At the DFT-r2SCAN level, BiCa₂ScO₆ (R3) (remark: without LO-TO splitting) shows a highest zone-center phonon frequency of 674 cm⁻¹.

According to PET-OMAD-S (machine-learned potential), Al₅MoTi₂ (Pmmm) has a lowest optical phonon at the zone centre (negative if imaginary) of 156.9 cm⁻¹.

According to WC, TaAlSrBaO₆ (F-43m) (remark: doubtful: it includes the strain energy of another functional's geometry) has an energy of mixing from Sr2AlTaO6 and Ba2AlTaO6 in the Fm-3m structure of 6.955 meV/atom.

According to DFT-r2SCAN, NiAl₃ (nickel trialuminide) (C2/m) (ε = +2% along [100], all other strain components zero) has a density of states within about 0.2 eV of the Fermi level of 0.457 states/eV per atom, a mean Fermi velocity of 6.811 10⁵ m/s, an energy relative to the unstrained cell of 2.442 meV/atom and a uniaxial stress, positive in tension of 2.852 GPa.

At the vdW-DF2 level, In2Ge2Te7 (Fd-3m) shows a volume of 37.9 Å³ per atom.

At the DFT-r2SCAN level, B1 strontium sulfide (+0.8% [111] uniaxial strain) shows a volume of 27.7 Å³ per atom. In the lab, unstrained SrS (Fm-3m) shows a volume of 27.14 Å³/atom (diffraction).

According to DFT-r2SCAN, CaSrO₂ (R-3m) has a formation energy of -3.10 eV per atom.

At the r²SCAN+D3(BJ) level, HfMo₃S₇Te (P3m1) shows a lowest optical phonon at the zone centre (negative if imaginary) of 17.41 cm⁻¹.